DFT results

[DFT (r2SCAN)] Ca-Cd-Zn compound CaCd₄Zn₂ (#139): formation enthalpy = -0.1 eV per atom
[HISS] La-Zn-Ga compound LaZnGa (#129): softest optical mode frequency at q = 0 (negative if unstable) = 90.41 cm^-1
[hybrid DFT (HSE06)] Rb₂PI₅ (#107): calculated lowest direct bandgap = 2.737 eV
[r²SCAN0] post-perovskite CaSnO₃, -2% [100] uniaxial strain: calculated energy band gap = 5.7 eV [observed: unstrained CaSnO3 (Pnma): band gap = 4.4 eV (powder, diffuse reflectance)]
[PET-OMAD-S+D3(BJ) (machine-learned potential)] BaAgSeF (#129), +2% [100] uniaxial strain: softest optical mode frequency at q = 0 (negative if unstable) = 55.67 cm^-1
[hybrid DFT (HSE06)] zirconium oxide ZrO (#189), in the TiO lattice: density of states within about 0.2 eV of the Fermi energy = 0.029 states/eV per atom
[DFT-LDA] ordered Cd₂Sn₀.₅Si₀.₅O₄ (#10) (remark: doubtful: it includes the strain energy of another functional's geometry): formation enthalpy = -1.8 eV per atom
[hybrid DFT (HSE06)] ordered Sc₀.₅In₀.₅N (#129), biaxial ε∥ = +1.5%, (001) plane: calculated lowest direct bandgap = 1.738 eV
[BLYP] Sr2Ag (I4/mmm): Fermi velocity averaged over the Fermi surface = 4.264 10⁵ m/s
[SevenNet-l3i5 (machine-learned potential)] nickel platinum fluoride NiPtF₆ (#148): atomic volume = 13 Å³ per atom [observed: volume = 12.00 Å³/atom (diffraction)]
[DFT-LDA] potassium tantalum bismuth oxide K₂TaBiO₆ (#225) (remark: doubtful: it includes the strain energy of another functional's geometry): formation enthalpy = -2.2 eV per atom
[hybrid DFT (HSE06)] Zr-Ta-Ir-Rh compound Zr₆Ta₃IrRh₂ (#65): calculated energy band gap = 0.0 eV